cubic strontium stannate was studied in rigid-ion Morse (force field), where its bulk modulus equals 155 GPa.
FePtNi [#156] was studied in PET-OMat-S (machine-learned potential), where its bulk modulus equals 194 GPa.
Within LDA, InGa₃Te₄ [#156] is found to have a bulk modulus of 27 GPa.
TiC₃O₈ [#5] was studied in SevenNet-l3i5+D3(BJ) (machine-learned potential), where its bulk modulus equals 68 GPa.
Within MACE-MPA-0 (machine-learned potential), Mg₂HgZnO₄ [#44] is found to have a bulk modulus of 122 GPa.
magnesium chloride (MgCl₂) [#194] was studied in PET-OMat-S (machine-learned potential), where its bulk modulus equals 35 GPa.
Al3PAs2 [Cm] was studied in PET-OMAD-S (machine-learned potential), where its bulk modulus equals 72 GPa.
Within r²SCAN, NiAl₂ [#71] is found to have a bulk modulus of 141 GPa.
Within PBEsol, InAl₃ [#65] is found to have a bulk modulus of 66 GPa.
Within PBE, rutile titanium dioxide [#136] is found to have a bulk modulus of 208 GPa. As measured, it has a bulk modulus of 213.6 GPa (rutile, single crystal, 298 K, isothermal, ultrasonic).
Within PET-OMat-S (machine-learned potential), Sr₄P₃ [#220] is found to have a bulk modulus of 38 GPa.
Within SevenNet-0 (machine-learned potential), MgAg [P3m1] is found to have a bulk modulus of 56 GPa. As measured, MgAg (Pm-3m) has a bulk modulus of 66 GPa.
Mo₂Se₃Te [#164] was studied in PBE+D3(BJ), where its bulk modulus equals 54 GPa.
InGa₃Se₂S₂ [#156] was studied in MACE-MPA-0+D3(BJ) (machine-learned potential), where its bulk modulus equals 36 GPa.
Within EAM (force field), Fe₂PdNi [#156] is found to have a bulk modulus of 132 GPa.
SnO [Pmn21] was studied in rev-vdW-DF2, where its bulk modulus equals 19 GPa. When SnO (P4/nmm) is measured, the bulk modulus is 35 GPa.
CdHgTe2 [P-4m2] was studied in PBE, where its bulk modulus equals 35 GPa.
nickel(II) sulfide (NiS) [#225] was studied in LDA, where its bulk modulus equals 170 GPa. When NiS (phase not stated) is measured, the bulk modulus is 156 GPa.
GaAlPBi [#25] was studied in PET-MAD-S 1.6 (machine-learned potential), where its bulk modulus equals 57 GPa.
Within PBE+D3(BJ), zinc silicon nitride (ZnSiN₂) [#160] is found to have a bulk modulus of 180 GPa.
Within SevenNet-0 (machine-learned potential), MgFeCr₄O₈ [#44] (remark: doubtful) is found to have a bulk modulus of 154 GPa.
tetragonal indium monotelluride [#140] was studied in PBE, where its bulk modulus equals 20 GPa. Experiment gives InTe (I4/mcm) a bulk modulus of 28.7 GPa (high-pressure diffraction).
Pb₃HfTi₂O₉ [#8] was studied in r²SCAN, where its bulk modulus equals 98 GPa.
Pt [Fm-3m] was studied in PBE, where its bulk modulus equals 242 GPa. As measured, it has a bulk modulus of 276.4 GPa (300 K, Vinet fit, shock compression).
Within PBEsol, Na₂GeO₂ [#19] is found to have a bulk modulus of 41 GPa.
Within EAM (force field), Pd₃Pt₅ [#139] is found to have a bulk modulus of 278 GPa.
Within GFN1-xTB (tight binding), Ga4As3P [P-43m] is found to have a bulk modulus of 61 GPa.
CoPtPdNi [#47] was studied in PET-OMat-S (machine-learned potential), where its bulk modulus equals 176 GPa.
Within rigid-ion Morse (force field), titanium orthosilicate (TiSiO₄) [#69] is found to have a bulk modulus of 98 GPa.
Within vdW-DF-cx, rock-salt SnTe [Fm-3m] is found to have a bulk modulus of 43 GPa. Experimentally, it has a bulk modulus of 43.5 GPa (cubic, 300 K).
Within PBE, HfNiGe [F-43m] is found to have a bulk modulus of 143 GPa.
Ti₄Cr₂AlSn [#166] was studied in SevenNet-l3i5 (machine-learned potential), where its bulk modulus equals 154 GPa.